Relaxed structures from a DFT study of Cd on Zr's site in HfZrO4 (Cmmm)

They can include metastable forms and reference structures, such as a clean host or a free molecule. Learned potentials proposed many of the starting structures, and made any amorphous part.

A periodic cell (CdHf12O48Zr11, charge -2), relaxed in r2SCAN:
72
Lattice="6.855 -6.8707 0 -6.855 -6.8707 0 0 0 -9.7154" pbc="T T T"
Hf -3.421 -10.282 -9.701
Hf -3.424 -3.44 -9.702
O -0.003 -12.413 -8.098
Zr 0.005 -10.303 -8.097
O -3.409 -9.073 -8.094
O 3.433 -8.956 -8.094
O 0.012 -8.195 -8.096
Cd -3.435 -6.863 -8.098
Zr 3.425 -6.865 -8.096
O 0.015 -5.541 -8.097
O 3.425 -4.774 -8.098
O -3.427 -4.655 -8.098
Zr 0.002 -3.433 -8.097
O -0.015 -1.323 -8.095
Hf -3.422 -10.288 -6.492
O -1.334 -10.309 -6.474
O 1.344 -10.301 -6.474
Hf -6.846 -6.867 -6.472
Hf -0.008 -6.868 -6.472
O 2.094 -6.869 -6.473
O 4.763 -6.862 -6.473
Hf -3.423 -3.446 -6.49
O -1.337 -3.433 -6.473
O 1.343 -3.429 -6.476
O -4.869 -6.869 -6.313
O -1.984 -6.861 -6.315
Zr 0.005 -10.303 -4.856
O -3.423 -8.997 -4.854
Zr -3.424 -6.867 -4.887
Zr 3.43 -6.867 -4.857
O -3.428 -4.736 -4.854
Zr 0.005 -3.432 -4.855
O -0.053 -12.403 -4.843
O 3.432 -8.974 -4.846
O 0.055 -8.202 -4.844
O 0.061 -5.532 -4.844
O 3.429 -4.76 -4.849
O -0.055 -1.332 -4.843
Hf -3.422 -10.305 -3.239
O -1.341 -10.279 -3.239
O 1.349 -10.329 -3.238
Hf 3.432 -10.299 -3.238
Hf -6.842 -6.867 -3.239
O -4.792 -6.869 -3.238
O -2.059 -6.865 -3.239
Hf -0.008 -6.868 -3.239
O 2.087 -6.866 -3.24
O 4.772 -6.864 -3.238
O -1.343 -3.46 -3.239
O 1.349 -3.404 -3.238
O -0.05 -12.403 -1.633
Zr 0.005 -10.303 -1.621
O -3.419 -8.997 -1.625
O 3.43 -8.972 -1.633
O 0.056 -8.202 -1.634
Zr -3.426 -6.864 -1.591
Zr 3.429 -6.864 -1.621
O 0.059 -5.532 -1.633
O 3.429 -4.76 -1.63
O -3.428 -4.736 -1.62
Zr 0.004 -3.432 -1.621
O -0.061 -1.332 -1.635
O -4.871 -6.891 -0.165
O -1.984 -6.866 -0.163
O -1.335 -10.309 -0.003
O 1.344 -10.295 -0.003
Hf -6.848 -6.869 -0.006
Hf -0.009 -6.868 -0.006
O 2.094 -6.868 -0.004
O 4.761 -6.866 -0.003
O -1.337 -3.429 -0.003
O 1.345 -3.428 -0.002

A periodic cell (CdHf12O48Zr11), relaxed in r2SCAN with forces of up to 0.40 eV/Å left:
72
Lattice="6.855 -6.8707 0 -6.855 -6.8707 0 0 0 -9.7154" pbc="T T T"
O -1.4 -10.253 -9.692
O 1.318 -10.252 -9.711
Hf 3.401 -10.234 -9.695
O -4.745 -7.396 -9.711
Hf 0.04 -6.874 -9.713
O 4.788 -6.852 -9.71
O 2.131 -6.81 -9.7
O -1.374 -3.414 -9.713
Hf -0.055 -0.078 -9.693
O -4.083 -8.484 -8.897
O 0.048 -12.435 -8.128
Zr -0.009 -10.316 -8.096
O 3.421 -8.886 -8.072
O 0.036 -8.196 -8.089
Zr 3.449 -6.814 -8.071
O -0.009 -5.562 -8.066
O -3.485 -4.593 -8.113
O 3.424 -4.593 -8.101
Zr -0.011 -3.459 -8.108
O -0.055 -1.349 -8.067
Cd -3.097 -6.687 -7.988
O -1.4 -10.259 -6.491
O 1.318 -10.29 -6.468
Hf 3.406 -10.297 -6.484
Hf -6.782 -6.873 -6.465
O 2.153 -6.81 -6.452
O 4.797 -6.796 -6.475
O -1.359 -3.451 -6.477
O 1.358 -3.408 -6.487
O -4.802 -6.903 -6.379
Hf 0.064 -6.893 -6.449
Hf 3.401 -3.594 -6.303
O -1.917 -6.942 -6.21
O -3.446 -9.026 -4.866
Zr -3.457 -6.877 -4.887
O -3.456 -4.753 -4.872
Zr -0.029 -3.439 -4.86
O -0.005 -12.41 -4.843
Zr -0.013 -10.308 -4.846
O 3.432 -8.996 -4.819
O 0.114 -8.218 -4.823
Zr 3.512 -6.957 -4.838
O 0.09 -5.536 -4.84
O 3.426 -4.802 -4.808
O -0.04 -1.322 -4.827
O -1.383 -3.502 -3.257
Hf -3.457 -10.271 -3.213
O -1.36 -10.327 -3.228
O 1.322 -10.34 -3.224
Hf -6.804 -6.863 -3.217
O -4.752 -6.876 -3.207
O -2.036 -6.88 -3.232
Hf 0.048 -6.87 -3.241
O 2.131 -6.861 -3.245
O 4.806 -6.815 -3.204
Hf -3.463 -3.492 -3.227
O 1.325 -3.411 -3.238
O -3.395 -8.978 -1.697
O 3.428 -8.965 -1.66
Zr -0.024 -10.3 -1.604
O 0.082 -8.208 -1.625
Zr -3.301 -6.858 -1.641
Zr 3.423 -6.885 -1.629
O 0.048 -5.556 -1.643
O -3.491 -4.758 -1.562
O 3.402 -4.739 -1.631
Zr -0.05 -3.464 -1.634
O -0.065 -1.344 -1.637
O 0.11 -12.443 -1.531
O -1.958 -6.837 -0.153
Hf 3.362 -3.435 -0.091
O 1.282 -3.566 -0.045

A periodic cell (CdHf12O48Zr11, charge +2), relaxed in r2SCAN with forces of up to 0.85 eV/Å left:
72
Lattice="6.855 -6.8707 0 -6.855 -6.8707 0 0 0 -9.7154" pbc="T T T"
O 1.341 -10.251 -9.71
Hf 3.416 -10.254 -9.692
O -1.369 -10.247 -9.684
Hf 0.015 -6.871 -9.7
Hf 6.698 -6.859 -9.668
O 2.101 -6.824 -9.707
O 4.731 -6.815 -9.71
O -4.366 -8.523 -8.946
O 0.07 -12.408 -8.115
Zr 0.027 -10.276 -8.082
O 3.423 -8.905 -8.072
O 0.061 -8.173 -8.077
Zr 3.39 -6.836 -8.057
O -0.02 -5.529 -8.082
O -3.445 -4.609 -8.097
O 3.426 -4.609 -8.111
Zr -0.036 -3.413 -8.068
O -0.104 -1.313 -8.079
Cd -3.205 -6.703 -8.018
O -1.388 -10.262 -6.497
O 1.336 -10.284 -6.453
Hf 3.415 -10.294 -6.467
Hf -6.805 -6.858 -6.464
O 4.787 -6.786 -6.485
O -1.344 -3.431 -6.455
O 1.377 -3.392 -6.494
O -4.806 -6.934 -6.421
Hf 0.045 -6.856 -6.446
O 2.141 -6.801 -6.427
O -1.947 -6.967 -6.277
Hf 3.425 -3.644 -6.304
O -3.437 -9.042 -4.884
Zr -3.464 -6.897 -4.922
O -3.442 -4.778 -4.873
O 0.004 -12.4 -4.835
Zr -0.014 -10.288 -4.848
O 3.45 -9.008 -4.807
O 0.099 -8.193 -4.831
Zr 3.535 -6.967 -4.835
O 0.078 -5.514 -4.836
O 3.45 -4.817 -4.78
Zr 0.007 -3.419 -4.85
O -0.022 -1.303 -4.822
O -2.022 -6.89 -3.269
O 2.128 -6.867 -3.254
Hf -3.432 -10.261 -3.229
O -1.343 -10.304 -3.221
O 1.34 -10.332 -3.231
O -4.73 -6.899 -3.203
Hf 0.07 -6.855 -3.25
O 4.824 -6.87 -3.18
Hf -6.792 -6.827 -3.218
Hf -3.452 -3.512 -3.23
O -1.361 -3.468 -3.24
O 1.345 -3.396 -3.221
O -3.37 -9 -1.664
Zr -3.236 -6.88 -1.697
O 3.428 -4.773 -1.653
Zr 0.014 -10.274 -1.612
O 3.43 -8.996 -1.65
O 0.07 -8.182 -1.628
Zr 3.389 -6.932 -1.636
O 0.029 -5.53 -1.612
O -3.458 -4.792 -1.557
Zr -0.048 -3.437 -1.638
O -0.003 -1.319 -1.577
O 0.091 -12.421 -1.541
O -2.009 -6.928 -0.096
Hf 3.454 -3.529 -0.138
O -4.806 -7.467 -0.038
O 1.349 -3.522 -0.019
O -1.348 -3.396 0

A periodic cell (CdHf12O48Zr11, charge -1, atomic moments summing to 0.9 μB), relaxed in r2SCAN:
72
Lattice="6.855 -6.8707 0 -6.855 -6.8707 0 0 0 -9.7154" pbc="T T T"
Hf -3.425 -10.296 -9.701
Hf 0.017 -6.871 -9.713
Hf -3.425 -3.446 -9.701
O -0.001 -12.419 -8.098
Zr 0.003 -10.306 -8.098
O -3.425 -9.084 -8.098
O 3.429 -8.954 -8.099
O 0.006 -8.193 -8.098
Cd -3.426 -6.87 -8.096
Zr 3.43 -6.87 -8.098
O 0.006 -5.548 -8.098
O 3.43 -4.787 -8.098
O -3.426 -4.657 -8.098
Zr 0.003 -3.435 -8.098
O -0.003 -1.322 -8.098
Hf -3.425 -10.295 -6.496
O -1.337 -10.318 -6.475
O 1.342 -10.293 -6.475
Hf 0.015 -6.87 -6.481
O 2.09 -6.871 -6.475
O 4.768 -6.871 -6.475
Hf 6.841 -6.87 -6.483
Hf -3.425 -3.445 -6.496
O -1.337 -3.423 -6.475
O 1.342 -3.448 -6.475
O -4.835 -6.873 -6.368
O -2.018 -6.871 -6.369
O -0.02 -12.414 -4.856
Zr 0.003 -10.305 -4.861
O -3.426 -8.994 -4.859
O 0.025 -8.196 -4.855
Zr -3.424 -6.87 -4.872
Zr 3.427 -6.87 -4.854
O 0.026 -5.545 -4.854
O -3.426 -4.747 -4.859
Zr 0.003 -3.437 -4.861
O -0.019 -1.326 -4.856
O 3.43 -8.973 -4.847
O 3.43 -4.768 -4.847
O -1.342 -10.291 -3.241
O 1.346 -10.32 -3.241
Hf 3.429 -10.301 -3.241
Hf -6.842 -6.869 -3.241
O -4.78 -6.87 -3.238
O -2.071 -6.871 -3.238
Hf -0.009 -6.871 -3.241
O 2.079 -6.87 -3.239
O 4.78 -6.87 -3.242
O -1.342 -3.449 -3.241
O 1.346 -3.421 -3.24
Hf 3.43 -3.44 -3.241
O -0.02 -12.416 -1.626
Zr 0.002 -10.307 -1.621
O -3.425 -8.994 -1.622
O 3.43 -8.973 -1.635
O 0.023 -8.197 -1.625
Zr -3.427 -6.871 -1.603
Zr 3.432 -6.87 -1.627
O 0.021 -5.544 -1.625
O 3.43 -4.768 -1.635
O -3.425 -4.747 -1.623
Zr 0.001 -3.433 -1.621
O -0.02 -1.324 -1.627
O -4.832 -6.871 -0.108
O -2.017 -6.868 -0.108
O -1.336 -10.319 -0.006
O 1.341 -10.293 -0.006
O 2.091 -6.87 -0.007
O 4.77 -6.87 -0.006
Hf 6.846 -6.871 0.001
O -1.336 -3.422 -0.006
O 1.341 -3.448 -0.006

A periodic cell (CdHf12O48Zr11, charge +1, atomic moments summing to 0.9 μB), relaxed in r2SCAN with forces of up to 0.43 eV/Å left:
72
Lattice="6.855 -6.8707 0 -6.855 -6.8707 0 0 0 -9.7154" pbc="T T T"
O -1.382 -10.247 -9.688
O 1.333 -10.242 -9.71
Hf 3.411 -10.247 -9.694
Hf 0.019 -6.873 -9.705
Hf 6.693 -6.887 -9.677
O 2.104 -6.816 -9.709
O 4.731 -6.814 -9.709
O -1.358 -3.409 -9.711
O -4.314 -8.479 -8.921
O 0.064 -12.419 -8.123
Zr 0.016 -10.291 -8.088
O 3.421 -8.889 -8.073
O 0.055 -8.184 -8.079
Zr 3.389 -6.829 -8.061
O -0.027 -5.548 -8.074
O -3.471 -4.585 -8.102
O 3.427 -4.596 -8.109
Zr -0.03 -3.441 -8.082
O -0.094 -1.325 -8.079
Cd -3.151 -6.67 -8.003
O -1.391 -10.254 -6.496
O 1.327 -10.286 -6.459
Hf 3.41 -10.288 -6.473
Hf -6.795 -6.868 -6.464
O 4.788 -6.778 -6.491
O -1.348 -3.438 -6.46
O 1.373 -3.389 -6.494
O -4.797 -6.927 -6.422
Hf 0.046 -6.876 -6.444
O 2.143 -6.8 -6.431
O -1.944 -6.965 -6.251
Hf 3.418 -3.625 -6.311
O -3.44 -9.039 -4.879
Zr -3.471 -6.889 -4.916
O -3.448 -4.768 -4.876
O 0.011 -12.409 -4.835
Zr -0.008 -10.295 -4.844
O 3.444 -9 -4.809
O 0.116 -8.202 -4.821
Zr 3.543 -6.96 -4.836
O 0.082 -5.522 -4.841
O 3.443 -4.808 -4.794
Zr -0.004 -3.421 -4.85
O -0.036 -1.308 -4.824
O -2.021 -6.886 -3.266
O 2.134 -6.86 -3.259
Hf -3.438 -10.259 -3.23
O -1.346 -10.314 -3.224
O 1.339 -10.34 -3.227
O -4.733 -6.899 -3.202
Hf 0.071 -6.854 -3.246
O 4.815 -6.851 -3.186
Hf -6.793 -6.85 -3.207
Hf -3.446 -3.511 -3.23
O -1.362 -3.485 -3.241
O 1.341 -3.405 -3.226
O -3.37 -9.001 -1.669
O 3.43 -8.988 -1.656
Zr -3.234 -6.873 -1.697
O 3.427 -4.773 -1.657
Zr 0.008 -10.285 -1.612
O 0.082 -8.193 -1.63
Zr 3.391 -6.928 -1.64
O 0.028 -5.543 -1.62
O -3.465 -4.789 -1.556
Zr -0.038 -3.443 -1.626
O -0.021 -1.326 -1.584
O 0.1 -12.43 -1.531
O -2.001 -6.93 -0.107
Hf 3.428 -3.531 -0.143
O -4.775 -7.441 0
O 1.341 -3.521 -0.013

A periodic cell (CdHf24O96Zr23, charge -2), relaxed in r2SCAN:
144
Lattice="-13.71 0 0 -6.855 -6.8707 9.7154 -6.855 6.8707 9.7154" pbc="T T T"
Cd -10.285 0.001 1.619
Zr -3.428 0 1.619
O -15.805 0.001 3.241
Hf -13.699 0 3.242
Hf -6.868 0 3.241
O -4.761 0 3.241
O -11.725 -0.001 3.404
O -8.842 0.002 3.404
Zr -10.283 0 4.807
Zr -13.717 -3.432 4.858
Zr -6.849 -3.432 4.857
O -10.283 -2.128 4.862
O -3.428 -2.116 4.857
O -13.764 -1.334 4.874
O -6.803 -1.333 4.874
Zr -3.428 0 4.852
O -13.763 1.334 4.874
O -6.803 1.334 4.874
O -10.284 2.128 4.861
O -3.428 2.116 4.857
Zr -13.717 3.432 4.858
Zr -6.849 3.432 4.858
Hf -17.138 -3.433 6.491
O -15.056 -3.448 6.484
O -12.365 -3.422 6.471
Hf -10.283 -3.437 6.463
O -8.201 -3.423 6.471
O -5.51 -3.448 6.484
O -15.795 0.001 6.484
Hf -13.708 0 6.475
O -11.64 0 6.498
O -8.926 0 6.498
Hf -6.858 0 6.475
O -4.772 0 6.484
Hf -17.138 3.433 6.492
O -15.056 3.448 6.484
O -12.365 3.422 6.471
Hf -10.283 3.437 6.463
O -8.201 3.422 6.47
O -5.51 3.449 6.484
O -13.657 -5.537 8.08
O -6.908 -5.537 8.08
O -10.283 -4.754 8.097
O -17.139 -4.743 8.093
Zr -13.704 -3.439 8.097
Zr -6.862 -3.439 8.097
O -17.138 -2.104 8.086
O -10.283 -2.116 8.099
O -13.712 -1.323 8.1
O -6.854 -1.323 8.1
Zr -17.138 0.001 8.095
Zr -10.283 0 8.073
O -13.712 1.323 8.1
O -6.854 1.323 8.1
O -17.139 2.105 8.087
O -10.283 2.117 8.099
Zr -13.704 3.439 8.097
Zr -6.862 3.439 8.097
O -17.137 4.743 8.092
O -10.283 4.755 8.097
O -13.658 5.537 8.08
O -6.911 5.537 8.079
O -19.227 -3.426 9.708
Hf -17.138 -3.449 9.733
O -15.049 -3.427 9.708
O -12.362 -3.43 9.722
Hf -10.283 -3.437 9.715
O -8.204 -3.43 9.722
O -18.489 0 9.716
O -15.787 0 9.716
Hf -13.71 0 9.715
O -11.628 0 9.717
O -8.938 0 9.717
Hf -6.856 0 9.715
O -19.227 3.429 9.708
O -15.049 3.427 9.708
O -12.362 3.431 9.722
Hf -10.283 3.437 9.715
O -8.204 3.43 9.722
Hf -17.138 3.453 9.733
O -20.573 -5.545 11.334
O -13.701 -5.545 11.335
O -10.283 -4.755 11.335
O -17.139 -4.657 11.334
Zr -20.555 -3.44 11.335
Zr -13.721 -3.44 11.335
O -17.138 -2.087 11.335
O -10.283 -2.111 11.335
O -20.567 -1.323 11.335
O -13.709 -1.323 11.335
Zr -17.138 0.001 11.334
Zr -10.283 0 11.335
O -20.567 1.323 11.335
O -13.709 1.323 11.335
O -17.139 2.088 11.334
O -10.283 2.111 11.335
Zr -20.556 3.44 11.335
Zr -13.721 3.44 11.335
O -17.135 4.658 11.335
O -10.283 4.755 11.335
O -20.577 5.545 11.335
O -13.702 5.545 11.335
Hf -17.138 -3.451 12.937
O -21.914 -3.43 12.947
O -12.362 -3.43 12.947
O -21.914 3.43 12.948
O -12.362 3.43 12.947
Hf -17.138 3.451 12.936
O -19.227 -3.427 12.962
O -15.049 -3.428 12.961
Hf -10.283 -3.437 12.955
O -22.648 0 12.953
Hf -20.566 0 12.954
O -18.489 0.001 12.953
O -15.787 0.001 12.953
Hf -13.71 0 12.954
O -11.628 0 12.952
O -19.227 3.428 12.962
O -15.049 3.427 12.962
Hf -10.283 3.437 12.955
O -17.138 -2.104 14.583
O -10.283 -2.117 14.571
O -20.564 -1.323 14.569
O -13.712 -1.323 14.569
Zr -23.993 0 14.597
Zr -17.138 0 14.574
O -20.564 1.323 14.569
O -13.712 1.324 14.569
O -17.138 2.105 14.583
O -10.283 2.117 14.571
O -22.636 0 16.172
Hf -20.568 0 16.194
O -18.481 0 16.185
O -15.795 0.001 16.185
Hf -13.709 0 16.194
O -11.64 0 16.172
Zr -17.138 0 17.817
Zr -23.993 0.001 17.863
O -25.435 -0.006 19.265
O -22.552 0.001 19.266
Hf -27.41 0 19.427
Hf -20.578 0 19.428
O -18.472 0 19.428
O -15.805 0 19.428

A periodic cell (CdHf24O96Zr23), relaxed in r2SCAN with forces of up to 0.13 eV/Å left:
144
Lattice="-13.71 0 0 -6.855 -6.8707 9.7154 -6.855 6.8707 9.7154" pbc="T T T"
O -4.721 -0.002 0.007
Zr -3.392 -0.021 1.645
Cd -9.957 0.178 1.717
O -15.76 -0.007 3.241
Hf -13.632 -0.015 3.241
O -4.717 -0.023 3.242
O -11.647 -0.055 3.343
Hf -6.796 -0.011 3.256
O -8.777 -0.084 3.5
Zr -10.299 -0.005 4.834
O -10.296 2.12 4.836
O -3.42 2.095 4.817
Zr -6.842 3.419 4.847
Zr -13.727 -3.427 4.861
Zr -6.845 -3.429 4.864
O -10.288 -2.157 4.891
O -17.122 -2.133 4.868
O -13.733 -1.332 4.882
O -6.749 -1.348 4.887
Zr -17.093 -0.019 4.859
O -13.702 1.321 4.861
O -6.774 1.322 4.876
Zr -13.706 3.423 4.855
Hf -17.148 3.428 6.41
O -8.22 3.396 6.437
Hf -17.136 -3.461 6.485
O -15.053 -3.468 6.489
O -8.19 -3.452 6.498
O -5.503 -3.464 6.474
O -12.351 -3.421 6.473
O -15.773 0.019 6.49
Hf -13.691 0.01 6.484
O -11.621 -0.007 6.517
O -8.915 -0.028 6.508
Hf -6.843 -0.015 6.476
O -4.746 0.01 6.481
O -15.057 3.425 6.458
O -12.371 3.423 6.486
Hf -10.296 3.398 6.475
O -5.52 3.439 6.475
Hf -10.274 -3.398 6.564
O -17.151 2.126 8.049
O -17.093 4.751 7.965
O -13.619 -5.537 8.073
O -17.184 -4.764 8.135
O -10.271 -4.766 8.118
Zr -6.827 -3.456 8.108
Zr -13.687 -3.435 8.098
O -17.123 -2.092 8.062
O -10.272 -2.113 8.141
O -13.708 -1.316 8.106
O -6.815 -1.346 8.106
Zr -17.13 -0.007 8.083
Zr -10.256 0.012 8.091
O -13.715 1.338 8.108
O -6.877 1.295 8.091
O -10.277 2.111 8.107
Zr -6.909 3.399 8.073
Zr -13.738 3.452 8.091
O -10.276 4.748 8.087
O -13.647 5.55 8.073
O -6.907 5.514 8.065
O -6.719 -5.596 8.161
O -19.274 3.296 9.65
Hf -17.196 3.44 9.576
Hf -13.659 -6.863 9.708
Hf -10.27 -3.454 9.746
O -8.184 -3.467 9.717
O -19.205 -3.383 9.714
Hf -17.126 -3.37 9.727
O -15.044 -3.419 9.7
O -12.352 -3.44 9.728
Hf -20.552 -0.018 9.715
Hf -13.695 0.009 9.718
O -11.62 0.007 9.724
O -8.917 -0.005 9.725
O -18.467 0.056 9.719
O -15.787 0.062 9.72
O -12.387 3.436 9.716
Hf -10.301 3.439 9.721
O -8.221 3.435 9.726
O -15.107 3.512 9.728
O -18.449 6.331 9.699
O -8.91 6.835 9.711
Hf -6.902 6.783 9.73
O -17.782 5.263 10.512
O -20.488 -5.585 11.295
O -13.711 -5.551 11.348
O -10.262 -4.777 11.334
O -17.16 -4.59 11.317
Zr -20.537 -3.46 11.334
Zr -13.715 -3.434 11.333
O -10.267 -2.116 11.333
O -17.122 -2.004 11.343
O -20.538 -1.336 11.338
O -13.715 -1.314 11.338
Zr -10.266 0.002 11.325
Zr -17.128 0.079 11.328
O -20.557 1.306 11.342
O -13.717 1.338 11.338
O -10.286 2.11 11.333
O -17.14 2.306 11.329
Zr -20.552 3.406 11.317
Zr -13.73 3.448 11.33
O -10.283 4.747 11.341
O -20.597 5.509 11.35
O -13.689 5.555 11.33
O -21.897 -3.454 12.938
Hf -17.137 -3.411 12.936
O -12.355 -3.436 12.936
Hf -10.271 -3.449 12.935
O -11.618 0.007 12.944
O -21.905 3.406 12.947
O -12.375 3.424 12.948
O -15.103 3.504 12.948
O -19.214 -3.415 12.96
O -15.052 -3.427 12.956
O -22.629 0 12.95
Hf -20.55 -0.012 12.955
Hf -13.693 0.006 12.956
O -18.453 0.073 12.963
O -15.78 0.077 12.95
Hf -10.281 3.424 12.956
O -19.194 3.466 12.953
Hf -17.154 3.285 13.155
O -10.275 -2.116 14.534
O -17.13 -2.11 14.595
O -20.533 -1.326 14.571
O -13.703 -1.32 14.57
Zr -17.091 -0.072 14.584
Zr -10.282 -0.004 14.556
O -20.535 1.328 14.565
O -13.701 1.326 14.575
O -23.988 2.103 14.571
O -17.126 2.076 14.658
O -22.606 0.009 16.165
Hf -20.514 0.009 16.182
O -18.445 -0.01 16.181
O -15.759 0.022 16.203
Hf -13.66 -0.011 16.198
O -11.598 -0.006 16.176
Zr -23.865 -0.006 17.785
Zr -17.128 -0.016 17.807
O -22.517 0.041 19.256

A periodic cell (CdHf24O96Zr23, charge -1, atomic moments summing to 0.9 μB), relaxed in r2SCAN with forces of up to 0.11 eV/Å left:
144
Lattice="-13.71 0 0 -6.855 -6.8707 9.7154 -6.855 6.8707 9.7154" pbc="T T T"
Hf -6.841 0.002 0.005
Hf -0.013 0.002 0.003
Cd -10.283 0 1.619
Zr -3.428 0 1.62
O -15.803 0 3.242
Hf -13.724 -0.002 3.234
Hf -6.842 -0.002 3.236
O -4.762 0 3.241
O -11.694 0.012 3.351
O -8.872 0.01 3.352
Zr -10.281 0.001 4.836
Zr -6.851 -3.436 4.857
O -10.283 -2.121 4.858
O -3.428 -2.114 4.857
O -13.735 -1.327 4.863
O -6.829 -1.327 4.864
Zr -17.138 0 4.866
O -13.73 1.327 4.862
O -6.834 1.327 4.863
O -10.283 2.122 4.861
O -3.428 2.113 4.856
Hf -17.138 -3.433 6.491
O -15.055 -3.442 6.481
O -12.366 -3.429 6.473
Hf -10.283 -3.438 6.464
O -8.2 -3.428 6.473
O -5.51 -3.442 6.481
O -15.79 0.001 6.479
Hf -13.706 -0.002 6.478
O -11.635 0 6.489
O -8.93 0 6.489
Hf -6.859 -0.001 6.479
O -4.775 0.001 6.479
Hf -17.138 3.431 6.489
O -15.055 3.44 6.48
O -12.365 3.431 6.475
Hf -10.282 3.44 6.465
O -8.2 3.43 6.474
O -5.511 3.441 6.481
O -13.685 -5.543 8.091
O -6.882 -5.543 8.09
O -10.283 -4.757 8.098
O -17.137 -4.75 8.097
Zr -13.706 -3.434 8.098
Zr -6.859 -3.435 8.097
O -17.138 -2.103 8.083
O -10.283 -2.115 8.098
O -13.707 -1.323 8.098
O -6.858 -1.323 8.098
Zr -17.137 0 8.101
Zr -10.283 0.001 8.084
O -13.708 1.322 8.098
O -6.858 1.322 8.098
O -17.138 2.103 8.084
O -10.283 2.116 8.098
Zr -13.708 3.431 8.098
Zr -6.858 3.432 8.098
O -17.137 4.748 8.094
O -10.283 4.758 8.099
O -13.69 5.544 8.093
O -6.877 5.544 8.092
O -19.226 -3.424 9.709
Hf -17.138 -3.442 9.733
O -15.049 -3.424 9.709
O -12.363 -3.435 9.721
Hf -10.283 -3.435 9.715
O -8.203 -3.434 9.72
O -18.489 0 9.715
O -15.786 -0.001 9.715
Hf -13.71 0 9.716
O -11.628 0 9.716
O -8.937 0 9.716
Hf -6.855 0 9.716
O -19.226 3.423 9.709
Hf -17.138 3.444 9.734
O -15.05 3.423 9.709
O -12.363 3.435 9.719
Hf -10.283 3.436 9.714
O -8.203 3.435 9.719
O -8.948 6.87 9.714
O -20.574 -5.547 11.334
O -13.702 -5.547 11.335
O -10.283 -4.759 11.335
O -17.138 -4.655 11.333
Zr -20.556 -3.435 11.335
Zr -13.719 -3.435 11.335
O -17.138 -2.086 11.336
O -10.283 -2.112 11.336
O -20.569 -1.323 11.335
O -13.706 -1.323 11.335
Zr -17.138 0 11.335
Zr -10.283 0 11.335
O -20.569 1.323 11.335
O -13.706 1.323 11.335
O -17.137 2.086 11.335
O -10.283 2.112 11.335
Zr -20.557 3.435 11.335
Zr -13.719 3.435 11.336
O -17.138 4.655 11.337
O -10.283 4.758 11.335
O -20.574 5.547 11.335
O -13.702 5.547 11.336
Hf -17.138 -3.444 12.936
O -21.913 3.435 12.95
Hf -17.138 3.442 12.937
O -12.363 3.434 12.95
O -21.913 -3.435 12.951
O -19.226 -3.423 12.961
O -15.05 -3.423 12.961
O -12.363 -3.435 12.951
Hf -10.283 -3.436 12.956
O -22.648 0 12.954
Hf -20.565 0.001 12.954
O -18.49 0.001 12.955
O -15.786 0 12.956
Hf -13.711 0 12.954
O -11.628 0 12.954
O -19.226 3.424 12.96
O -15.049 3.424 12.961
Hf -10.283 3.435 12.956
Zr -20.567 -3.431 14.572
Zr -13.707 -3.432 14.572
O -17.138 -2.104 14.586
O -10.283 -2.116 14.572
O -20.568 -1.322 14.573
O -13.708 -1.322 14.573
Zr -23.993 0 14.586
Zr -17.139 0 14.569
O -20.568 1.323 14.573
O -13.708 1.323 14.573
O -17.138 2.103 14.587
O -10.283 2.115 14.572
Zr -20.569 3.435 14.572
O -22.641 0 16.181
Hf -20.57 0.002 16.192
O -18.486 -0.001 16.191
O -15.791 -0.001 16.191
Hf -13.707 0.002 16.192
O -11.636 0 16.181
Zr -23.995 -0.001 17.834
Zr -17.137 0 17.804
O -25.404 -0.011 19.317
O -22.581 -0.011 19.318
O -18.472 0 19.429
